Crystal, Symmetry, Case, Functional, Remark, Formation energy [eV/atom], experimental value
Ga6PSb5, Pmmm, -, DFT (PBEsol), -, 0.12, -
Zr4WGe3 (zirconium tungsten germanide), I4/mcm, -, LDA+SOC, doubtful: it includes the strain energy of another functional's geometry, -0.73, -
CuIn5S2Se6, R3m, -, PET-MAD-S 1.6 (machine-learned potential), -, -0.66, -
Mg2Sc3GaO8 (magnesium scandium gallium oxide), R-3m, -, DFT (PBEsol), -, -3.07, -
intermetallic Ca4HgPb2, R-3m, -, SevenNet-l3i5 (machine-learned potential), -, -0.56, -
LaFeC2, Cc, -, PET-OMat-S (machine-learned potential), -, -0.22, -
GePt2SbSr, P4/nmm, -, DFT (PBEsol), -, -0.77, -
intermetallic CdSc2Zr, P4/mmm, -, DFT (r2SCAN), -, -0.19, -
MgTi2N (magnesium titanium nitride), C2/m, -, DFT (r2SCAN), -, -1.03, -
KNaZn3O4 (potassium sodium zinc oxide), Cm, -, DFT (r2SCAN), -, -1.61, -
intermetallic CrRh4CuAl2, P4/mmm, -, SevenNet-l3i5 (machine-learned potential), -, -0.60, -
intermetallic Sc2MnNi2, Immm, -, DFT-LDA, not the ground state; doubtful: it includes the strain energy of another functional's geometry, -0.23, -
Ga2GeMgN4, Pmm2, -, PET-OMAD-S (machine-learned potential), -, -0.58, -
SrHfF6 (strontium hafnium fluoride), R-3, -, DFT (r2SCAN), -, -4.12, -
MgS4TeZn4, I-4m2, -, DFT (PBEsol), -, -0.81, -
VPtS4 (vanadium platinum sulfide), P2/m, -, vdW-DF-C09, doubtful: it includes the strain energy of another functional's geometry, -0.77, -
Hf5C4S, R-3m, -, DFT (r2SCAN), -, -1.25, -
YSn2, I41/amd, -, DFT (PBEsol), -, -0.43, "YSn2 (Cmcm): formation enthalpy -194.5 kJ/mol, or -0.6721 eV/atom (direct isoperibol calorimetry)"
intermetallic V2CrTi, P4/mmm, -, hybrid DFT (HSE06), -, 0.40, -
Cd3HgS2Te2, R3m, -, MS0, doubtful: it includes the strain energy of another functional's geometry, -0.44, -
L12 Ni3Ge, Pm-3m, -, MS2, -, -0.32, "formation enthalpy -117 kJ/mol, or -0.303 eV/atom"
Pb2ZnO2Cl2, C2/m, -, r2SCAN+rVV10, -, -1.51, -
Mg2HgZn2Te5 (magnesium mercury zinc telluride), I-4m2, -, AM05, -, -0.44, -
P4Te3, R-3m, -, DFT-LDA, doubtful: it includes the strain energy of another functional's geometry, 0.15, -
ordered In0.5Al0.5S, Ima2, -, DFT-LDA, doubtful: it includes the strain energy of another functional's geometry, -0.89, -
HgIn4Sb4S, R3m, -, DFT (PBEsol), -, -0.09, -
NbTiN (niobium titanium nitride), P4/nmm, -, hybrid DFT (HSE06), -, -0.93, -
Pt2Ni9Ge (platinum nickel germanide), I4/mmm, I4/mmm order with 67% unlike pairs, r2SCAN+rVV10, doubtful: it includes the strain energy of another functional's geometry, -0.13, -
V3C2, Cmcm, -, DFT-LDA, doubtful: it includes the strain energy of another functional's geometry, -0.62, -
V3C (vanadium carbide), Pnma, -, PET-OMat-S (machine-learned potential), -, -0.33, -
C6Cl4S4, P21/c, -, PBEsol+D3(BJ), doubtful: it includes the strain energy of another functional's geometry, 0.13, -
Cu5Al6, Immm, -, DFT-LDA, doubtful: it includes the strain energy of another functional's geometry, -0.19, -